Computed values

With GFN1-xTB (tight binding), we obtain for 6H-SiC (P63mc) (started as P63mc) an energy relative to the P3m1 phase of 2.00 meV atom⁻¹.
With GW (G0W0 from PBE), we obtain for cubic SnSi3C4 (P-43m) (under uniaxial strain of +1% in the [111] direction) a calculated electronic band gap of 2.4 eV.
Calculations on B2 MgSc (Pm-3m) (-2% uniaxial strain along [110]) with DFT (PBEsol) (remark: without LO-TO splitting) yield a highest-frequency Γ mode without LO–TO splitting of 270 cm-1.
With TPSS, we obtain for MgCu2-type CaAl2 a mean atomic volume of 21 Å³ per atom. Experiment gives it a volume of 21.49 Å³/atom (diffraction).
Calculations on IrCu2 (P-3m1) with WC (remark: doubtful: it includes the strain energy of another functional's geometry) yield a formation enthalpy of 0.1 eV/atom.
Calculations on trigonal W2S3Te (P3m1) with r2SCAN meta-GGA yield a calculated electronic band gap of 0.6 eV.
Calculations on LiAlI4 (P-4m2) with PBE+D3(BJ) yield a unit cell dimension a of 4.486 Å, a c lattice constant of 9.911 Å, a theoretical density of 4.508 g/cm^3 and a mean nearest-neighbor separation of 2.692 Å.
With DFT (PBEsol), we obtain for tetragonal MgAg5Cd4 (P4/mmm) (ε_biax = -3% in the (110) plane) a density of states within about 0.2 eV of the Fermi energy of 0.240 states/eV per atom, a strain energy of 20.99 meV atom⁻¹ and an average in-plane stress (tensile positive) of -6.663 GPa.
Calculations on trigonal Pt5SSe5Te4 (P3m1) (ε_biax = -3% in the (0001) plane) with PBE+D3(BJ) yield a unit cell dimension a of 3.760 Å, a c lattice constant of 25.52 Å, a theoretical density of 10.16 g/cm^3, a mean nearest-neighbor separation of 2.555 Å, a shortest Pt–neighbor distance in the first coordination shell of 2.475 Å and a distance from platinum to the furthest atom in its first coordination sphere of 2.634 Å.
Calculations on TiHf2O6 (C222) with SevenNet-l3i5 (machine-learned potential) yield a mean atomic volume of 23 Å³ per atom.
With PET-OMat-S (machine-learned potential), we obtain for rock-salt neodymium monoselenide (remark: without LO-TO splitting) a highest-frequency Γ mode without LO–TO splitting of 177 cm-1.
Calculations on C14 Laves phase TiFe2 (P63/mmc) (+2.4% uniaxial strain along [0001]) with DFT (PBE) (remark: doubtful) yield a density of states within about 0.4 eV of the Fermi energy of 1.141 states/eV per atom, a spin polarization around the Fermi energy of -8.23 %, a largest local magnetic moment (spin contribution) of 1.701 μ_B, a strain energy of 5.660 meV atom⁻¹ and a uniaxial stress σ (positive in tension) of 6.097 GPa. As measured, TiFe2 (P63/mmc) has an ordered moment of 1.4 μB (for Fe, the largest, on the 6h site, at 4 K).
Calculations on orthorhombic selenium (Se) (Pmc21) (at p = 4 GPa) with DFT (PBEsol) yield a density of states within about 0.2 eV of the Fermi energy of 0.424 states/eV per atom and an enthalpy with the P3221 phase taken as zero of 57.15 meV atom⁻¹.
With SevenNet-l3i5 (machine-learned potential), we obtain for tetragonal Y2Sc2InN5 (I4/mmm) (ε_biax = -0.5% in the (001) plane) a strain energy of 0.695 meV atom⁻¹ and an average in-plane stress (tensile positive) of -1.698 GPa.
With r2SCAN meta-GGA, we obtain for TaW3Ag (Cm) (-1% uniaxial strain along [001]) a distance from silver to the furthest atom in its first coordination sphere of 3.235 Å and a strain averaged over the two transverse directions of 0.281 %.
With r2SCAN meta-GGA, we obtain for orthorhombic NaCoGe2O6 (C222) a net magnetization of 0.0 μB/atom.